First-principles data

With HSE06, we obtain for a neutral Fe-on-Ir antisite in Fe3IrSi4 (R3) (32-atom cell) a density of electronic states g(E) within roughly 0.4 eV on either side of the Fermi level of 0.202 states/eV per atom, a spin polarisation near the Fermi level of 2.92 %, a net magnetic moment of the simulation cell (spin only) of 18.89 μ_B and a maximum atom-resolved spin moment of 2.043 μ_B.

With r2SCAN+rVV10, we obtain for PdV2S2Se4 (C2/m) a density of electronic states g(E) within roughly 0.4 eV on either side of the Fermi level of 0.254 states/eV per atom.

With r2SCAN+rVV10, we obtain for Ca2Pd4SnSi3 (P-4m2) a density of electronic states g(E) within roughly 0.4 eV on either side of the Fermi level of 0.438 states/eV per atom.

Calculations on a neutral Ir-on-Cu antisite in Sc2IrCu (P4/mmm) (32-atom supercell) with SOGGA yield a density of electronic states g(E) within roughly 0.4 eV on either side of the Fermi level of 0.568 states/eV per atom.

Calculations on a neutral C vacancy (site 1 of 4) in SnSi3C2Ge2 (P3m1) (48-atom supercell) with HSE06 yield a density of electronic states g(E) within roughly 0.4 eV on either side of the Fermi level of 0.147 states/eV per atom.

With r²SCAN, we obtain for a neutral Au-on-In antisite (site 1 of 3) in Au4In3Sn2Sb (P3m1) (30-atom cell) a density of electronic states g(E) within roughly 0.4 eV on either side of the Fermi level of 0.372 states/eV per atom.

Calculations on a neutral N vacancy (site 6 of 7) in Ga2Al6N7P (P3m1) (48-atom supercell) with r²SCAN yield a density of electronic states g(E) within roughly 0.4 eV on either side of the Fermi level of 0.102 states/eV per atom.

Calculations on Sc8GaB18 (R-3m) (distant dopant pair) with PBEsol yield a density of electronic states g(E) within roughly 0.4 eV on either side of the Fermi level of 0.271 states/eV per atom and a pair interaction energy (negative = attractive) of 0.184 eV.

With OFR2, we obtain for Ru3Co7Cu4 (P3m1) a density of electronic states g(E) within roughly 0.4 eV on either side of the Fermi level of 0.897 states/eV per atom, a spin polarisation near the Fermi level of -33.04 % and a maximum atom-resolved spin moment of 1.717 μ_B.

With optB88-vdW, we obtain for Pt7Cu (Fm-3m) a density of electronic states g(E) within roughly 0.4 eV on either side of the Fermi level of 1.170 states/eV per atom.

With r2SCAN+SOC, we obtain for A15 Nb3Pt a density of electronic states g(E) within roughly 0.4 eV on either side of the Fermi level of 1.044 states/eV per atom.

Calculations on a Sb substitutional on Fe in full-Heusler Co2FeAl (1 out of 8) with r2SCAN+rVV10 (remark: doubtful) yield a density of electronic states g(E) within roughly 0.4 eV on either side of the Fermi level of 0.306 states/eV per atom and a spin polarisation near the Fermi level of 24.54 %.

With PBEsol, we obtain for a B substitutional on N (next to 1 Hf and 5 Zr) in ordered Hf0.6Zr0.4N (I4/mmm) (1 out of 25) a density of electronic states g(E) within roughly 0.4 eV on either side of the Fermi level of 0.314 states/eV per atom.

With r²SCAN, we obtain for Li substituting for Co in TiCo (Pm-3m) (1 in 16) a density of electronic states g(E) within roughly 0.4 eV on either side of the Fermi level of 0.657 states/eV per atom, a spin polarisation near the Fermi level of 59.42 % and a maximum atom-resolved spin moment of 1.310 μ_B.

With PBEsol, we obtain for a Hf substitutional on La (8-fold site) in La4CuO7 (C2/m) (doped with 8.33% hafnium) a density of electronic states g(E) within roughly 0.4 eV on either side of the Fermi level of 0.096 states/eV per atom.

Calculations on Nb substituting for Pd in Pd2In3 (P-3m1) (1 in 12) with WC yield a density of electronic states g(E) within roughly 0.4 eV on either side of the Fermi level of 0.396 states/eV per atom.

Calculations on a neutral Cu-on-Zr antisite in ZrNi4Cu (F-43m) (24-atom supercell) with r²SCAN yield a density of electronic states g(E) within roughly 0.4 eV on either side of the Fermi level of 0.880 states/eV per atom.

With HSE06, we obtain for the neutral N self-interstitial in Zr3N2S (P63/mmc) (48-atom supercell) a density of electronic states g(E) within roughly 0.4 eV on either side of the Fermi level of 0.267 states/eV per atom.

Calculations on a Si substitutional on Ru in orthorhombic RuB2 (1 out of 8) with HSE06 yield a density of electronic states g(E) within roughly 0.4 eV on either side of the Fermi level of 0.168 states/eV per atom.

Calculations on P substituting for Se (next to 3 Mo and 1 Y) in YMo6Se8 (R-3) (1 in 16) with r²SCAN yield a density of electronic states g(E) within roughly 0.4 eV on either side of the Fermi level of 0.327 states/eV per atom.

Calculations on a neutral Co vacancy (next to 4 Co and 8 Mn) in Mn5Co3 (Cmmm) (32-atom cell) with r²SCAN yield a density of electronic states g(E) within roughly 0.4 eV on either side of the Fermi level of 0.919 states/eV per atom, a spin polarisation near the Fermi level of -31.03 %, a net magnetic moment of the simulation cell (spin only) of 86.91 μ_B and a maximum atom-resolved spin moment of 3.389 μ_B.

Calculations on Fe3Ge (Pm-3m) with WC yield a density of electronic states g(E) within roughly 0.4 eV on either side of the Fermi level of 0.949 states/eV per atom, a spin polarisation near the Fermi level of -46.82 % and a maximum atom-resolved spin moment of 2.218 μ_B. As measured, it has an ordered moment of 2.2 μB (for Fe, by magnetisation measurements).

With rVV10, we obtain for Zr2TaSe2S3Te (Cm) a density of electronic states g(E) within roughly 0.4 eV on either side of the Fermi level of 0.418 states/eV per atom, a Voigt–Reuss–Hill shear modulus of 21.75 GPa, a Young's modulus E in the Hill approximation of 54.09 GPa, a Γ-point frequency of the computational cell's topmost phonon branch of 312.6 1/cm, an excess enthalpy over a mechanical mixture of Cm Zr2TaSe5Te and Cm Zr2TaS5Te of -6.595 meV per atom and a Voigt-Reuss-Hill Poisson ratio ν_VRH of 0.243.

With PBEsol, we obtain for an Ag substitutional on Cu in Hf3Cu2Zn3 (P-62m) (1 out of 6) a density of electronic states g(E) within roughly 0.4 eV on either side of the Fermi level of 0.748 states/eV per atom.